Computed values

With PBE+U, we obtain for EuPd2Sn2 (space group P4/nmm) a lattice parameter a of 4.631 Å and a c-axis length of 11.01 Å. In experiments on it, a = 4.624, c = 10.458 Å (single crystal, single-crystal X-ray diffraction). Calculations on InScO3 (space group P3m1) (biaxial ε∥ = -2.4%, (11-20) plane) with r²SCAN yield a lattice parameter a of 3.344 Å, a c-axis length of 5.820 Å, a crystal density of 5.979 g/cm3, a mean NN distance of 2.104 Å, a shortest O nearest-neighbour distance of 2.002 Å and a d_max from O to its first coordination shell of 2.896 Å. With GFN1-xTB (tight binding), we obtain for GeSi2N4 (space group Pm) a calculated bandgap of 4.0 eV. Calculations on MoSSe (space group P63mc) with PBE+D3(BJ) yield a crystal density of 6.234 g/cm3, a mean NN distance of 2.443 Å, a lattice parameter a of 3.210 Å, a c-axis length of 12.35 Å and a ⟨dNN⟩ (Mo site, 6-fold coordination) of 2.463 Å.